According to r²SCAN, KAuS in Pnma, No. 62 has a formation energy of -0.88 eV/atom.
According to r²SCAN, Ta2NbRh in P4/mmm, No. 123 has a formation energy of -0.29 eV/atom.
According to AM05, CuHg2GaSe4 in I-4, No. 82 has a formation energy of -0.36 eV/atom.
At the HSE06 level, ScZrV2P2 in I4mm, No. 107 shows a formation energy of -1.29 eV/atom.
At the HSE06 level, BaIr2Pd in R3m, No. 160 shows a formation energy of -0.17 eV/atom.
According to PBEsol, CsRb4F5 in C2/m, No. 12 has a formation energy of -2.66 eV/atom.
According to PBEsol, LiBaAlSb2 in I-4m2, No. 119 has a formation energy of -0.69 eV/atom.
At the PBEsol level, Hg4SeS3 in Amm2, No. 38 shows a formation energy of -0.17 eV/atom.
According to SevenNet-l3i5 (machine-learned potential), Ga7N2P5 in R3m, No. 160 has a formation energy of -0.26 eV/atom.
According to WC, RbCdClBr2 in P2_1/m, No. 11 has a formation energy of -1.47 eV/atom.
According to LDA, FeNi2Ge in Fm-3m, No. 225 has a formation energy of -0.15 eV/atom. Experiment gives FeNi2Ge (alloy, Pm-3m) a formation enthalpy of -103.2 kJ/mol (high-temperature direct reaction calorimetry).
According to r²SCAN, Cd2Hg2ZnS5 in R3m, No. 160 has a formation energy of -0.60 eV/atom.
According to PBEsol, AgScO2 in P63/mmc has a formation energy of -2.35 eV/atom.
According to HSE06, Mg2NiO3 in Immm, No. 71 has a formation energy of -2.37 eV/atom.
At the SCAN level, Be2CuAlTe4 in I-42m, No. 121 (remark: doubtful: it includes the strain energy of another functional's geometry) shows a formation energy of -0.40 eV/atom.
At the LDA level, TiRuIrSn in I-4m2, No. 119 shows a formation energy of -0.55 eV/atom.